How well do first-principles methods describe shandite-type Ni3Pb2Se2?

Lattice constant c. Calculations give 14.23 Å with GGA-PBEsol. In the lab it is 14.286 Å (diffraction).

Volume. Calculations give 18.22 Å³/atom with PET-OMAD-S (machine-learned potential), 19.53 Å³/atom with GGA-PBE, 18.22 Å³/atom with GGA-PBEsol, 18.49 Å³/atom with r²SCAN+rVV10, 19.43 Å³/atom with PW91, 18.9 Å³/atom with r²SCAN, 17.37 Å³/atom with LDA and 19.38 Å³/atom with MACE-MPA-0 (machine-learned potential). Experiment gives 18.59 Å³/atom (diffraction).

Lattice constant a. Calculations give 5.573 Å with GGA-PBEsol. Measurements give 5.617 Å.